- CuNbO3 [R3c]: r2SCAN+U volume per atom 11.2 Å^3/atom; vs expt.: CuNbO3 (C2/m): volume = 13.54 Å³/atom (diffraction)
- Zn3In2O4 [R3m]: r²SCAN volume per atom 14.3 Å^3/atom
- Cs3CoFe3O8 [Cc]: HSE volume per atom 19.3 Å^3/atom
- ScAlP2 [I41/amd]: r2SCAN+rVV10 volume per atom 17.6 Å^3/atom
- Bi2IrTe5 [P-1]: r2SCAN+rVV10 volume per atom 32.2 Å^3/atom
- Ba3YInSb4 [Pnma]: r²SCAN volume per atom 38.3 Å^3/atom
- Mn2Ir [Cmcm]: r²SCAN volume per atom 13.8 Å^3/atom
- Mg2CdBi2 [P-3m1]: r2SCAN+rVV10 volume per atom 28.4 Å^3/atom
- Mn4IrPd3 [I4mm]: r²SCAN volume per atom 14.6 Å^3/atom
- Sc2Se3 [Fddd]: r2SCAN+rVV10 volume per atom 23.8 Å^3/atom
- Sr4CaSi2 [C2/m]: r²SCAN volume per atom 35.4 Å^3/atom
- Zr4C3 [P2/c]: r²SCAN volume per atom 15.0 Å^3/atom